Simulation summary

Q: What does AM05 give for Pt2Cu3 in P-3m1 (on the lattice of Pt2Al3) (remark: doubtful)?
A: The density of states N(E) averaged over approximately E_F ± 0.2 eV is 0.742 states/eV per atom.

Task: estimate the DFT (PBEsol) result for Rb in Im-3m.
Answer: density of states N(E) averaged over approximately E_F ± 0.2 eV 0.891 states/eV per atom and average Fermi velocity 7.308 10⁵ m/s

Task: estimate the revTPSS result for 4H-Ag in P63/mmc (started as P63/mmc).
Answer: density of states N(E) averaged over approximately E_F ± 0.2 eV 0.273 states/eV per atom

Q: What does WC give for Cu3Au-type PtNi3?
A: The density of states N(E) averaged over approximately E_F ± 0.2 eV is 1.619 states/eV per atom, the average Fermi velocity is 2.571 10⁵ m/s, the electron spin polarization in an energy window around E_F is -69.33 % and the maximum local spin moment is 0.775 μB.

Q: What does rSCAN give for W2MoTa in Pmmm (with the lattice vectors of TaNbW2)?
A: The density of states N(E) averaged over approximately E_F ± 0.2 eV is 0.390 states/eV per atom and the average Fermi velocity is 7.434 10⁵ m/s.

Task: estimate the BLYP result for HfTaN in P31m.
Answer: density of states N(E) averaged over approximately E_F ± 0.2 eV 0.391 states/eV per atom

Q: What does DFT (PBE) give for V6RuGe in Pm-3?
A: The density of states N(E) averaged over approximately E_F ± 0.2 eV is 0.923 states/eV per atom.

Q: What does DFT (PBE) give for Ru3FeNi4 in R-3m (P = 2.5 GPa)?
A: The density of states N(E) averaged over approximately E_F ± 0.2 eV is 1.448 states/eV per atom, the electron spin polarization in an energy window around E_F is -13.79 % and the maximum local spin moment is 2.477 μB.

Task: estimate the DFT-LDA result for Mo3Si in Pm-3n (with the lattice vectors of Cr3Si) (remark: doubtful).
Answer: density of states N(E) averaged over approximately E_F ± 0.2 eV 0.403 states/eV per atom

Q: What does DFT-LDA give for SnPtInAu in F-43m?
A: The density of states N(E) averaged over approximately E_F ± 0.2 eV is 0.509 states/eV per atom and the average Fermi velocity is 8.567 10⁵ m/s.

Q: What does DFT (PBE) give for Ti2NbRu4Al in R-3m?
A: The density of states N(E) averaged over approximately E_F ± 0.2 eV is 0.183 states/eV per atom.

Task: estimate the r2SCAN meta-GGA result for Hg2STe in P4/nmm (at 3 GPa).
Answer: density of states N(E) averaged over approximately E_F ± 0.2 eV 0.465 states/eV per atom

Q: What does DFT (PBE) give for Mo2Ag2Cu in I4mm?
A: The density of states N(E) averaged over approximately E_F ± 0.2 eV is 0.773 states/eV per atom, the isotropic shear modulus μ (Hill approximation) is 54.24 GPa, the VRH Young's modulus is 146.6 GPa, the elastic modulus C11 is 310.2 GPa, the elastic modulus C12 is 84.54 GPa and the elastic modulus C13 is 125.6 GPa.

Q: What does DFT (PBE) give for Ag3Cu3Sn2 in Pm (+3% uniaxial strain along [100], other dimensions held) (remark: doubtful: the k-mesh, or the interpolation on it, may be too coarse)?
A: The density of states N(E) averaged over approximately E_F ± 0.2 eV is 0.278 states/eV per atom.

Task: estimate the DFT (PBE) result for BiLa2 in I4/mmm (+2.25% biaxial (001) strain at constant perpendicular cell length).
Answer: density of states N(E) averaged over approximately E_F ± 0.2 eV 1.378 states/eV per atom

Task: estimate the r2SCAN meta-GGA result for face-centered cubic Pd.
Answer: density of states N(E) averaged over approximately E_F ± 0.2 eV 2.045 states/eV per atom, average Fermi velocity 2.923 10⁵ m/s, isotropic shear modulus μ (Hill approximation) 40.33 GPa, VRH Young's modulus 112.8 GPa, elastic modulus C11 213.0 GPa and elastic modulus C12 170.5 GPa
As measured, Pd (Fm-3m) has a shear modulus of 43 GPa (polycrystal, 298 K, coarse-grained, ultrasonic), a Young's modulus of 121 GPa (fcc, 293 K, dynamic), a C11 of 227.1 GPa (single crystal, 300 K) and a C12 of 176.04 GPa (fcc, single crystal, 300 K, adiabatic).

Q: What does DFT-LDA give for VBa2SbO6 in P4/mmm?
A: The density of states N(E) averaged over approximately E_F ± 0.2 eV is 0.291 states/eV per atom, the electron spin polarization in an energy window around E_F is 67.03 % and the maximum local spin moment is 1.157 μB.

Task: estimate the DFT (PBEsol) result for MgLiO2 in P4/mmm (P = 10 GPa).
Answer: density of states N(E) averaged over approximately E_F ± 0.2 eV 0.608 states/eV per atom, average Fermi velocity 3.176 10⁵ m/s, elastic modulus C11 395.5 GPa, elastic modulus C12 100.2 GPa, elastic modulus C13 57.38 GPa and elastic modulus C33 80.67 GPa

Q: What does r²SCAN+SOC give for Nb2Hf2ZrN5 in Imm2?
A: The density of states N(E) averaged over approximately E_F ± 0.2 eV is 0.388 states/eV per atom.

Task: estimate the DFT (PBE) result for Ag3Li in I4/mmm (+1.5% biaxial (001) strain at constant perpendicular cell length).
Answer: density of states N(E) averaged over approximately E_F ± 0.2 eV 0.295 states/eV per atom, average Fermi velocity 10.73 10⁵ m/s, elastic strain energy 3.447 meV atom⁻¹ and average in-plane stress (tensile positive) 2.029 GPa

Q: What does DFT-LDA give for BiTaSe4 in P-6m2 (-1.5% biaxial strain in the (0001) plane)?
A: The density of states N(E) averaged over approximately E_F ± 0.2 eV is 0.729 states/eV per atom.

Task: estimate the DFT (PBE) result for CuNiAl2 in Fm-3m.
Answer: density of states N(E) averaged over approximately E_F ± 0.2 eV 0.234 states/eV per atom, average Fermi velocity 10.09 10⁵ m/s, Drude ħω_p (rms average over x, y and z) 7.116 eV and (ρλ)_avg over directions 9.898 10⁻¹⁶ Ω m²

Task: estimate the DFT (PBE) result for Nb3Zr2CN4 in Immm (ε_biax = -3% in the (001) plane) (remark: doubtful: the k-mesh, or the interpolation on it, may be too coarse).
Answer: density of states N(E) averaged over approximately E_F ± 0.2 eV 0.376 states/eV per atom

Task: estimate the r2SCAN meta-GGA result for InNiCuAg in F-43m.
Answer: density of states N(E) averaged over approximately E_F ± 0.2 eV 0.416 states/eV per atom and average Fermi velocity 8.602 10⁵ m/s

Q: What does DFT (PBE) give for Sn5ZnP2BiAs in Amm2?
A: The density of states N(E) averaged over approximately E_F ± 0.2 eV is 0.406 states/eV per atom.

Q: What does DFT (PBEsol) give for Al2NiRh in C2/m?
A: The density of states N(E) averaged over approximately E_F ± 0.2 eV is 0.583 states/eV per atom, the average Fermi velocity is 4.296 10⁵ m/s, the isotropic shear modulus μ (Hill approximation) is 65.05 GPa, the VRH Young's modulus is 173.2 GPa, the Poisson's ratio (Voigt–Reuss–Hill average) is 0.331 and the polycrystalline longitudinal elastic wave velocity v_l is 6.124 km s⁻¹.

Task: estimate the r2SCAN meta-GGA result for SnCu6Sb in Pmm2 (ε_[001] = +1.5%, uniaxial).
Answer: density of states N(E) averaged over approximately E_F ± 0.2 eV 0.210 states/eV per atom

Task: estimate the rSCAN result for SnCu3 in Pmmn.
Answer: density of states N(E) averaged over approximately E_F ± 0.2 eV 0.255 states/eV per atom

Task: estimate the DFT (PBE) result for AgRu3 in Cmmm.
Answer: density of states N(E) averaged over approximately E_F ± 0.2 eV 1.353 states/eV per atom and average Fermi velocity 3.516 10⁵ m/s

Q: What does r2SCAN meta-GGA give for Pt3NiGe2Si2 in Pm?
A: The density of states N(E) averaged over approximately E_F ± 0.2 eV is 0.263 states/eV per atom.

Q: What does r2SCAN meta-GGA give for Ge in Ia-3 (ε_biax = +1.5% in the (110) plane)?
A: The density of states N(E) averaged over approximately E_F ± 0.2 eV is 0.132 states/eV per atom, the elastic strain energy is 3.780 meV atom⁻¹ and the average in-plane stress (tensile positive) is 2.124 GPa.

Task: estimate the DFT (PBE) result for ordered W0.25Mo0.75 in P4/mmm.
Answer: density of states N(E) averaged over approximately E_F ± 0.2 eV 0.549 states/eV per atom